Simulation summary

[PBEsol] HfNiGa2 (Cmcm, No. 63): volume = 14.8 Å³ per atom [observed: HfNiGa2 (I4mm): volume 15.16 Å³/atom (diffraction)]
[r2SCAN+D3(BJ)] Ag2UO4 (Cmmm, No. 65): mean electron mass = 4.48 electron masses